{"formula": "hexagonal MoVTe₄", "sg": "P6̄m2, no. 187", "xc": "revTPSS", "largest spin moment on one atom [μB]": 0.990}
{"formula": "monoclinic HfZrTa₂Se₈", "sg": "C2/m, no. 12", "xc": "MS0", "remark": "doubtful: it includes the strain energy of another functional's geometry", "energy of formation [eV per atom]": -1.02}
{"formula": "tetragonal NbCu₃", "sg": "P4/mmm, no. 123", "xc": "PET-OMAD-S (machine-learned potential)", "shear modulus (Hill average) [GPa]": 53.19, "Young's modulus (Hill average) [GPa]": 142.7, "elastic constant C11 [GPa]": 208.1, "elastic constant C12 [GPa]": 116.1, "elastic constant C13 [GPa]": 130.5, "elastic constant C33 [GPa]": 183.6}
{"formula": "tetragonal MgTaCu₂", "sg": "P4/mmm, no. 123", "xc": "LDA", "volume [Å³ per atom]": 14.0}
{"formula": "KInSe", "sg": "Cmcm", "xc": "HISS", "computed band gap [eV]": 0.72}
{"formula": "CsRbK2ZnSb2", "sg": "R3m", "xc": "LDA", "mean electron mass [electron masses]": 0.24}
{"formula": "tetragonal Y₂Sc₂Ge₂N", "sg": "I4/mmm, no. 139", "xc": "PET-OMat-S (machine-learned potential)", "bulk modulus [GPa]": 88}
{"formula": "monoclinic BiGaO₃", "sg": "Cm, no. 8", "xc": "MGGAC", "computed smallest direct gap [eV]": 3.612}
{"formula": "Zn2Sn2Se3Te", "sg": "Cm", "xc": "HSE06", "remark": "doubtful: it relaxed to a cell whose proportions differ from the given one's by over 8%", "energy of formation [eV per atom]": -0.47}
{"formula": "orthorhombic Mo₂TiSi₃", "sg": "Amm2, no. 38", "xc": "MS1", "volume [Å³ per atom]": 14.2}
{"formula": "tetragonal MoAl₃Cu₂", "sg": "P4/mmm, no. 123", "xc": "r²SCAN", "density [g/cm³]": 6.124, "mean distance to the nearest neighbour [Å]": 2.623, "lattice constant a [Å]": 2.734, "lattice constant c [Å]": 11.03, "mean distance from the Al site to its 12 nearest neighbours [Å]": 2.691}
{"formula": "cubic HfRhCuSn", "sg": "F4̄3m, no. 216", "xc": "LDA", "volume [Å³ per atom]": 15.9}
{"formula": "monoclinic TlPS₂Se₂", "sg": "C2, no. 5", "xc": "LDA", "computed smallest direct gap [eV]": 0.816}
{"formula": "rhombohedral Pd₃Cu₂", "sg": "R3̄m, no. 166", "case": "at 8 GPa", "xc": "PBEsol+DMFT", "largest lasting moment of a d shell in the paramagnet [μB]": 0.079, "largest instantaneous moment of a d shell [μB]": 0.651, "mass enhancement of the quasiparticles": 1.094}
{"formula": "CsGaSe2", "sg": "C2/c", "xc": "PBEsol", "remark": "doubtful", "mean electron mass [electron masses]": 0.62}
{"formula": "tetragonal BeCN₂", "sg": "I4̄m2, no. 119", "xc": "r²SCAN", "remark": "doubtful", "hole mass (harmonic mean over directions) [m_e]": 0.759}
{"formula": "rhombohedral MgLu₂SiO₆", "sg": "R3̄, no. 148", "xc": "PET-OMat-S (machine-learned potential)", "elastic constant C44 [GPa]": 64.82, "Poisson's ratio (Hill average)": 0.257, "longitudinal speed of sound in a polycrystal [km/s]": 5.565, "transverse speed of sound in a polycrystal [km/s]": 3.184, "elastic Debye temperature [K]": 482.8}
{"formula": "Rb5AgO2Te", "sg": "P4/mmm", "xc": "DD-r2SCANH", "computed band gap [eV]": 3.68}
{"formula": "NaHSe", "sg": "C2", "xc": "PBEsol", "remark": "without LO-TO splitting", "top optical phonon [cm⁻¹]": 2281}
{"formula": "monoclinic Cs₂Na₃LiAsP", "sg": "Pm, no. 6", "xc": "PBEsol", "transverse speed of sound in a polycrystal [km/s]": 1.374, "elastic Debye temperature [K]": 147.2}
{"formula": "Ga2SSe2", "sg": "Imm2", "xc": "PBEsol", "remark": "without LO-TO splitting", "top optical phonon [cm⁻¹]": 376}
{"formula": "trigonal Nb₃VP₄", "sg": "P3m1, no. 156", "xc": "PBEsol+DMFT", "largest lasting moment of a d shell in the paramagnet [μB]": 0.363, "largest instantaneous moment of a d shell [μB]": 1.907, "mass enhancement of the quasiparticles": 1.204}
{"formula": "TaNbAsP3", "sg": "P1", "xc": "r2SCAN+rVV10+SOC", "remark": "doubtful: it includes the strain energy of another functional's geometry", "energy of mixing from TaNbAs4 and TaNbP4 in the Cm structure [meV/atom]": 8.779}
{"formula": "Sr2Co3O5", "sg": "Immm", "xc": "PBEsol", "volume [Å³ per atom]": 11.9}
{"formula": "MgTe", "sg": "F-43m", "case": "+1.6% biaxial strain in the (001) plane", "xc": "DSH", "computed band gap [eV]": 3.62, "experiment": "unstrained MgTe (F-43m): band gap 3.5 eV (quoted in the Experimental column of Table 1)"}
{"formula": "Ba2Ag2S2Se", "sg": "C2/m", "case": "-1.5% biaxial strain in the (001) plane", "xc": "HSE06", "computed band gap [eV]": 1.98}
{"formula": "tetragonal ReAg₈", "sg": "I4/mmm, no. 139", "case": "on the lattice of RePt8", "xc": "HSEsol", "computed band gap [eV]": 0.00}
{"formula": "tetragonal CaIn₂Se₄", "sg": "I422, no. 97", "xc": "PET-OMat-S (machine-learned potential)", "volume [Å³ per atom]": 28.5}
{"formula": "tetragonal BeZnSnSiP₄", "sg": "I4̄, no. 82", "case": "on the lattice of BeCdSnSiP4", "xc": "PBEsol", "lowest optical phonon at the zone centre (negative if imaginary) [cm⁻¹]": 109.0, "mean electronic relative permittivity": 11.22, "long-wavelength refractive index (mean over directions)": 3.350}
{"formula": "tetragonal Mg₃Zn₂O₅", "sg": "I4/mmm, no. 139", "case": "+1.8% shear strain between [001] and [100]", "xc": "r²SCAN", "energy relative to the unstrained cell [meV/atom]": 1.208, "shear stress [GPa]": 2.278}
{"formula": "tetragonal InNi₂Si₂", "sg": "I4/mmm, no. 139", "xc": "PET-OMat-S (machine-learned potential)", "elastic constant C44 [GPa]": 1.72, "Poisson's ratio (Hill average)": 0.461}
{"formula": "trigonal SrAg₂Te₂", "sg": "P3̄m1, no. 164", "xc": "optB88-vdW", "mean electron mass [electron masses]": 0.11}